Computed values

Formula	Space group	Case	Method	Remark	Result	experimental value
Fe2PtNi	R-3m	(11-20) surface, 6.5 Å film	PBEsol	-	surface energy 2.30 J/m2	-
VRh (1 1 0)	#123	9.5 Å thin film	r²SCAN	-	theoretical band gap 0.00 eV	-
La10Ge3As3	#189	Ge-site Pb (PbGe), site fraction 1/6	rev-vdW-DF2	-	density of states within about 0.4 eV of the Fermi level 0.945 states/eV per atom	-
MgCdZn4O6	#143	neutral Zn vacancy (VZn) (site 2 of 2), 36 atoms per supercell	TM	-	net spin moment of the cell 1.999 μB; largest spin moment on one atom 0.274 μB	-
chalcopyrite CuAlTe2	-	Cu-site Re (ReCu), site fraction 1/10	r²SCAN	-	lattice constant a 6.043 Å; lattice constant c 12.07 Å; mean distance from the doped site to its 4 nearest neighbours 2.604 Å; change in volume per atom 0.566 %	-
Sc2S3 (0 1 0)	#70	5.1 Å thin film	r²SCAN+rVV10	-	electron affinity 3.96 eV	-
AuAlS2	Ibam	Si substituting for Al, 1 in 8	LDA	-	theoretical widest gap near the Fermi level 0.762 eV; theoretical gap between filled and empty levels 0.000 eV	-
TiAuZn2 (1 1 0)	#216	4.4 Å thin film	HSE06	-	work function 4.26 eV	-
TiRu5Si4	#123	Si-site As (AsSi) (site 2 of 2), site fraction 1/16	PBEsol	-	density of states within about 0.4 eV of the Fermi level 0.278 states/eV per atom	-
Ca2In2Bi3 (1 1 0)	#12	8.7 Å thin film	HSE03	-	work function 3.85 eV	-
CoNi3Cu2	#164	-	EAM (force field)	-	volume 11.2 Å³/atom	-
TiHfNbC3 (1 1 0)	#107	4.5 Å thin film	r²SCAN	-	density of states within about 0.2 eV of the Fermi level 0.279 states/eV per atom	-
Sc6PtBi2	#157	neutral Bi vacancy (VBi), 27-atom cell, μ_i = μ_i(pure element)	MACE-MPA-0 (machine-learned potential)	-	formation energy 3.04 eV	-
V6WGe	#200	W-site Mn (Mn_W), site fraction 1/4	r²SCAN	-	lattice constant a 4.761 Å; mean distance from the doped site to its 12 nearest neighbours 2.602 Å; change in volume per atom -1.588 %	-
BaMgS2	-	(001) film, about 9 Å thick, orientation given in the ordered crystal's axes, with calcium in place of the outermost barium	HISS	-	theoretical smallest direct gap 3.636 eV	-
geikielite (MgTiO3)	-	Mg-site Hf (HfMg), site fraction 1/8	HLE16	-	net spin moment of the cell 2 μB; largest spin moment on one atom 0.366 μB	-
Gd2Tl	#194	-	HISS	-	theoretical band gap 0.00 eV	-
Ti3Bi	#5	neutral Bi vacancy (VBi), Ti-rich case, periodic cell with 32 atoms	r²SCAN+D3(BJ)-ATM	doubtful: it includes the strain energy of another functional's geometry	formation energy 2.20 eV	-
Sc3Ni7B2	C2/m	neutral Sc vacancy (16-fold site), 36-atom cell	LDA	-	density of states within about 0.4 eV of the Fermi level 0.550 states/eV per atom	-
Cr4AgZnTe5Se3	#8	-	HSE06	-	magnetic moment 0.83 μB/atom	-
SrCuSb	#194	-	r²SCAN	-	lattice constant a 4.514 Å; lattice constant c 8.899 Å; density 5.773 g/cm³; mean distance to the nearest neighbour 2.880 Å; shortest distance between two atoms 2.606 Å	a = 4.52, c = 8.81 Å (single crystal, single-crystal X-ray photographs)
LaLuO3	C2/m	-	r²SCAN	doubtful	hole mass (harmonic mean over directions) 2.270 m_e	-
Pd5Ag7Sn3Sb	Pm	Pb substituting for Ag (site 6 of 7), 1 in 14	r²SCAN+SOC	-	density of states within about 0.4 eV of the Fermi level 0.355 states/eV per atom	-
Sn3Si2C	#8	-	MS2	doubtful: it includes the strain energy of another functional's geometry	formation energy 0.44 eV/atom	-
MgZrAg	-	(110) film, thickness ≈ 12 Å, indices referred to the ordered cell	HSE06	-	work function 3.98 eV	-
CaIrP	-	(100) film, thickness ≈ 8 Å, indices referred to the ordered cell	vdW-DF-C09	-	work function 2.89 eV	-
BaCa4Zn (1 1 0)	#123	10.8 Å thin film	PBEsol	doubtful	density of states within about 0.2 eV of the Fermi level 1.289 states/eV per atom	-
ThIn2PbTe4	#10	Te-site I (ITe) (next to 3 In, 2 Pb and 1 Th), site fraction 1/16	r²SCAN+rVV10	doubtful: the moment doesn't fit the electron count, so bands are partly filled on this k-mesh	net spin moment of the cell 0.833 μB; largest spin moment on one atom 0.163 μB	-
Fe4MnSi7	#12	large pair separation	TPSS	-	density of states within about 0.4 eV of the Fermi level 0.382 states/eV per atom; spin polarisation near the Fermi level 10.36 %; net spin moment of the cell 7.519 μB; largest spin moment on one atom 3.166 μB	-
ordered Ta0.5Nb0.5I3Br	#5	-	rVV10	-	formation energy -0.93 eV/atom	-
Mg2ZnO3 (0 1 0)	#40	11.9 Å thin film	HSE06	-	electron affinity 2.87 eV	-
HfNbCoSi2	#12	Si-site Zn (ZnSi) (next to 3 Co, 4 Hf, 1 Nb and 1 Si), site fraction 1/12	HSE12s	-	density of states within about 0.4 eV of the Fermi level 0.376 states/eV per atom	-